cubic Ca6BiSiN2 in Fm-3m by LDA (remark: without LO-TO splitting) → highest-frequency Γ mode without LO–TO splitting 430 cm⁻¹
hexagonal Co2Ni2SiGe in P-6m2 by PET-OMat-S (machine-learned potential) (remark: without LO-TO splitting) → highest-frequency Γ mode without LO–TO splitting 372 cm⁻¹
hexagonal Na3Sb, +1.2% biaxial strain in the (11-20) plane by PBEsol (remark: without LO-TO splitting) → highest-frequency Γ mode without LO–TO splitting 199 cm⁻¹
TiO2-B, at 4 GPa by Buckingham (force field) (remark: without LO-TO splitting) → highest-frequency Γ mode without LO–TO splitting 955 cm⁻¹; vs lab value: TiO2 (C2/m): highest zone-centre phonon 857 cm⁻¹ (nanostructure, Raman spectroscopy)
tetragonal Ti4CrN5 in I4/m by SevenNet-l3i5 (machine-learned potential) (remark: without LO-TO splitting) → highest-frequency Γ mode without LO–TO splitting 549 cm⁻¹
ScAlB2N4 in R3m, on the lattice of GaAlB2N4 by PBEsol (remark: without LO-TO splitting) → highest-frequency Γ mode without LO–TO splitting 1217 cm⁻¹
monoclinic ordered Si0.5Sn0.5 in C2/c, +1% biaxial strain in the (001) plane, other dimensions held by GFN1-xTB (tight binding) (remark: without LO-TO splitting) → highest-frequency Γ mode without LO–TO splitting 495 cm⁻¹
orthorhombic W2MoS9 in Cmmm by PET-OMAD-S (machine-learned potential) (remark: without LO-TO splitting) → highest-frequency Γ mode without LO–TO splitting 453 cm⁻¹
tetragonal LiBPbO4 in I-4 by r2SCAN (remark: without LO-TO splitting) → highest-frequency Γ mode without LO–TO splitting 910 cm⁻¹
monoclinic Tl2ZnSnS4 in C2/m by MACE-MPA-0 (machine-learned potential) (remark: without LO-TO splitting) → highest-frequency Γ mode without LO–TO splitting 278 cm⁻¹
trigonal PbCdSe2 in P3m1 by PET-MAD-S 1.6+D3(BJ) (machine-learned potential) (remark: without LO-TO splitting) → highest-frequency Γ mode without LO–TO splitting 177 cm⁻¹
cubic TiBiO3 in Pm-3m by PBEsol (remark: without LO-TO splitting) → highest-frequency Γ mode without LO–TO splitting 537 cm⁻¹